Simulation summary

When Ca3GeO (Imma) at ambient pressure is measured, the band gap is 0.8 eV (powder, diffuse reflectance). cubic antiperovskite Ca3GeO (Pm-3m, #221) (at 2 GPa) was studied in SOGGA11, where its calculated bandgap equals 0.44 eV.
Ga2NAs (R3m) (at 6 GPa) was studied in r2SCAN meta-GGA (remark: doubtful: two programs disagree under PBEsol), where its ρλ along the c-axis equals 102.9 10⁻¹⁶ Ω m².